DFT results

| formula | symmetry | system | method | remark | result | lab value |
|---|---|---|---|---|---|---|
| palladium boride (Pd₂B) | Pnnm | +2% uniaxial strain along [001] | HSE | without LO-TO splitting | maximum zone-center phonon frequency (no LO-TO splitting) 566 cm-1 | - |
| MgHfIr2 | Fm-3m | - | GGA-PBEsol | - | density of states within about 0.2 eV of the Fermi energy 0.095 states/eV per atom | - |
| InAl3P2SbAs | Cm | - | mBJ | - | electron effective mass m* 0.26 mₑ | - |
| Na2ZnGeCl6 | R3 | - | GGA-PBEsol | - | Debye temperature (elastic) 173.4 K | - |
| MgTiZn intermetallic | P4/nmm | on the lattice of MgHfZn | GGA-PBEsol | - | density of states within about 0.2 eV of the Fermi energy 0.723 states/eV per atom; orientationally averaged unscreened plasma frequency 3.617 eV; intraband plasma energy for polarisation parallel to the basal plane 4.079 eV; ħω_p,c 2.444 eV; direction-averaged ρλ 15.20 10⁻¹⁶ Ω m²; resistivity–mean free path product in the basal plane 12.11 10⁻¹⁶ Ω m² | - |
| CuGaSeTe | I2₁2₁2₁ | +0.8% biaxial strain in the (100) plane | PBEsol0 | - | calculated min. direct gap 1.636 eV | CuGaSeTe (I-42d): band gap = 1.4 eV (film, optical transmittance and reflectance) |
| cesium rubidium tin oxide (CsRbSn₂O₃) | R3̄m | -1.6% biaxial strain in the (10-10) plane | GGA-PBEsol | - | E(ε) − E(0) 2.212 meV atom⁻¹; average of the two in-plane principal stresses (tension taken as positive) -0.928 GPa | - |
| Al2Ga4PAs5 | Pmm2 | - | r²SCAN | doubtful | electron effective mass m* 0.10 mₑ | - |
| titanium vanadium carbide (TiVC) | I4̄2d | - | PET-MAD-S 1.6 (machine-learned potential) | - | C44 111.8 GPa; Hill-averaged Poisson ratio 0.297; isotropic aggregate V_P 8.161 km/s; transverse sound velocity v_t of the polycrystalline aggregate 4.387 km/s; Debye temperature (elastic) 637.0 K | - |
| Al4P3As | I-42m | +1.2% uniaxial strain along [001] | r²SCAN | - | calculated min. direct gap 1.907 eV | - |
| TaNbCuNi intermetallic | P4mm | - | HISS+SOC | - | calculated E_gap 0.0 eV | - |
| cesium sodium mercury selenide (CsNaHgSe₂) | I4̄m2 | - | GGA-PBEsol | - | lowest q = 0 optical phonon frequency ν_opt (minus sign if imaginary) 43.00 cm-1 | - |
| FeBi2 | Pnnm | - | GGA-PBEsol | doubtful: it relaxed to a cell whose proportions differ from the given one's by over 8% | bulk elastic modulus 76 GPa | - |
| CaB₂GeO₆ | R3̄ | - | HSE | - | V/N 10 Å³ per atom | - |
| Ca6HfS8 | Fm-3m | - | r²SCAN+D3(BJ) | - | E_f -2.4 eV per atom | - |
| L12 MnNi3 | Pm-3m | - | HSE | - | V/N 12 Å³ per atom | volume = 11.60 Å³/atom (diffraction) |
| RbBaBi | P63/mmc | - | MACE-MPA-0 (machine-learned potential) | without LO-TO splitting | maximum zone-center phonon frequency (no LO-TO splitting) 89 cm-1 | - |
| lanthanum ruthenium copper boride (LaRuCuB₂) | I4̄m2 | - | GGA-PBEsol | without LO-TO splitting | maximum zone-center phonon frequency (no LO-TO splitting) 524 cm-1 | - |
| Sn₂PtS₃Se₃ | P3m1 | - | HSE06+D3(BJ) | - | calculated min. direct gap 1.979 eV | - |
| ZrGa₇ intermetallic | Fm3̄m | - | HSE | - | calculated E_gap 0.0 eV | - |
| zinc lead phosphide (ZnPbP₂) | P4̄m2 | - | r²SCAN | - | E_f -0.1 eV per atom | - |
| Cu₃Sn intermetallic | P6₃/mmc | +1.5% biaxial strain in the (11-20) plane | r²SCAN | - | unit-cell edge length a 5.573 angstrom; c lattice constant 4.302 angstrom; ρ_calc 9.035 g/cm3; mean nearest-neighbour distance 2.606 angstrom; smallest first-neighbour distance of copper 2.563 angstrom; distance from copper to the furthest atom in its first coordination sphere 2.998 angstrom | unstrained Cu3Sn (phase not stated): density = 8.9 g/cm³ (298 K) |
| sodium gallium tin oxide (NaGaSnO₄) | I4̄ | - | GGA-PBEsol | - | E_f -1.7 eV per atom | - |
| HgZn₄SSe₄ | R3m | - | r²SCAN+rVV10 | - | E_f -0.7 eV per atom | - |
| magnesium platinum carbide (Mg₂Pt₆C) | Fm3̄m | - | SCAN+rVV10 | - | V/N 14 Å³ per atom | - |
| VPd₃ intermetallic | P4/mmm | - | r²SCAN | - | unit-cell edge length a 2.721 angstrom; c lattice constant 7.772 angstrom; ρ_calc 10.68 g/cm3; mean nearest-neighbour distance 2.664 angstrom; mean Pd–neighbor distance (12 nearest neighbors) 2.752 angstrom | - |
| WAg₂ intermetallic | Immm | - | GGA-PBEsol | - | V/N 16 Å³ per atom | - |
| TiIn₆ intermetallic | Fm3̄m | - | HSE | without LO-TO splitting | maximum zone-center phonon frequency (no LO-TO splitting) 183 cm-1 | - |
| barium gallium arsenide (BaGaAs) | P3m1 | - | r²SCAN | - | electron effective mass m* 0.33 mₑ | - |
| thallium lead iodide (TlPbI₃) | R3̄ | - | HISS | - | calculated min. direct gap 3.318 eV; hole effective mass (harmonic mean over directions) 0.500 mₑ; G_H 3.03 GPa; VRH-averaged elastic modulus E 8.48 GPa; C11 17.19 GPa; C12 12.66 GPa | TlPbI3 (Cmcm): band gap = 2.3 eV |
| Pb₃Si₂C₃ | Fmm2 | - | HSE | - | density of states within about 0.2 eV of the Fermi energy 0.471 states/eV per atom | - |
| In4SeS3 | Cm | +1% biaxial strain in the (100) plane | HSE06+D3(BJ) | - | calculated min. direct gap 1.292 eV; E(ε) − E(0) 1.547 meV atom⁻¹; average of the two in-plane principal stresses (tension taken as positive) 0.929 GPa | - |